{"compound": "sodium lithium manganese oxide (Na2Li4MnO5)", "space_group": "I4mm", "method": "PBE+U", "net spin moment [Bohr magnetons per atom]": 0.25}
{"compound": "Li3N", "space_group": "P6/mmm", "system": "+0.5% biaxial strain in the (0001) plane", "method": "PBEsol", "remark": "without LO-TO splitting", "highest optical phonon frequency at Γ [cm-1]": 689}
{"compound": "Pt-Zn-Al compound PtZnAl", "space_group": "F-43m", "method": "PBEsol", "lowest zone-center optical phonon frequency (negative if imaginary) [cm-1]": 178.5}
{"compound": "lanthanum hafnium zirconium oxide (La4HfZr2O12)", "space_group": "R-3", "system": "uniaxial strain ε = +2% along [11-20]", "method": "PET-OMat-S (machine-learned potential)", "mean atomic volume [Å³/atom]": 14.1}
{"compound": "MoSeTe", "space_group": "P-3m1", "system": "+1% (0001) biaxial strain", "method": "PBE+D3(BJ)", "remark": "without LO-TO splitting", "highest optical phonon frequency at Γ [cm-1]": 320}
{"compound": "CoNi3Ge2Si2", "space_group": "Pm", "method": "rSCAN", "calculated energy band gap [eV]": 0.00}
{"compound": "zinc-blende SiGe", "space_group": "F-43m", "method": "GFN1-xTB (tight binding)", "Hill-averaged shear modulus GH [GPa]": 38.81, "Hill-averaged Young's modulus [GPa]": 99.55, "ΔE relative to P3m1 [meV atom⁻¹]": 1.09}
{"compound": "niobium iron nitride (NbFeN2)", "space_group": "P-4m2", "method": "PBE", "remark": "doubtful", "formation energy [eV atom⁻¹]": -0.43}
{"compound": "silver tantalum niobium oxide (Ag2TaNbO6)", "space_group": "P4/m", "method": "PBE", "elastic constant C13 [GPa]": 89.71, "elastic constant C33 [GPa]": 410.6, "elastic constant C44 [GPa]": 56.49, "ν_VRH": 0.285, "polycrystalline longitudinal elastic wave velocity vl [km/s]": 5.967, "shear sound speed (polycrystalline) [km/s]": 3.270}
{"compound": "Mn-Co-Pt compound Mn3Co2Pt5", "space_group": "P2/m", "method": "SevenNet-l3i5 (machine-learned potential)", "Hill-averaged shear modulus GH [GPa]": 73.24, "Hill-averaged Young's modulus [GPa]": 192.3, "ν_VRH": 0.313, "polycrystalline longitudinal elastic wave velocity vl [km/s]": 4.253, "shear sound speed (polycrystalline) [km/s]": 2.220, "elastic Debye temperature θD [K]": 306.4}
{"compound": "bismuth selenoiodide (BiSeI)", "space_group": "Pnma", "method": "PBEsol+D3", "mean atomic volume [Å³/atom]": 31.0, "experiment": "volume 32.34 Å³/atom (293 K, diffraction)"}
{"compound": "hafnium aluminum carbide (Hf3AlC)", "space_group": "Pm-3m", "method": "PBEsol", "lowest zone-center optical phonon frequency (negative if imaginary) [cm-1]": 132.0}
{"compound": "Re2Se3S", "system": "two-dimensional crystal, biaxial in-plane strain ε = +0.75%", "method": "PBE", "remark": "doubtful", "conduction-band effective mass [m_0]": 1.02}
{"compound": "NaCl-type strontium sulfide", "method": "HSE06@PBE", "calculated direct band gap [eV]": 3.988, "experiment": "smallest direct gap 4.83 eV (NaCl structure, 2 K, at X)"}
{"compound": "YSc2InN4", "space_group": "I-4m2", "method": "optB88-vdW", "remark": "without LO-TO splitting", "highest optical phonon frequency at Γ [cm-1]": 500}
{"compound": "orthorhombic tridymite (silica)", "space_group": "C2221", "system": "under uniaxial strain of +2.4% in the [100] direction, other dimensions fixed", "method": "HSE06@PBE", "calculated direct band gap [eV]": 7.304, "experiment": "unstrained SiO2 (P42/mnm): optical gap 8.75 eV (single crystal, 290 K, optical absorption threshold)"}